## ordered Fr4HgAs1.5P0.5 (Pm)
DFT-PBEsol results
remark: doubtful: the cell isn't fully relaxed
average volume per atom: 46.8 Å^3/atom

## strontium cadmium arsenide (SrCd2As2) (P-3m1)
DFT-HSE06 results
average volume per atom: 25.9 Å^3/atom

## calcium tantalum oxide (CaTa3O8) (Cm)
MACE-MPA-0 (machine-learned potential) results
average volume per atom: 14.8 Å^3/atom

## WPd2 intermetallic (Immm)
DFT-r2SCAN results
average volume per atom: 14.8 Å^3/atom

## potassium palladium telluride (K2PdTe2) (Cmc21)
DFT-r2SCAN results
average volume per atom: 33.7 Å^3/atom

## calcium fluorotitanate (CaTiF6) (C2/m)
DFT-HSE06 results
average volume per atom: 17.6 Å^3/atom
measured: CaTiF6 (R-3m): volume 16.99 Å³/atom (diffraction)

## UCoAs2 (P4/nmm)
DFT-PBEsol results
average volume per atom: 16.9 Å^3/atom
measured: volume 17.95 Å³/atom (diffraction)

## palladium copper oxide (Pd3CuO) (Pm-3m)
DFT-r2SCAN results
average volume per atom: 14.0 Å^3/atom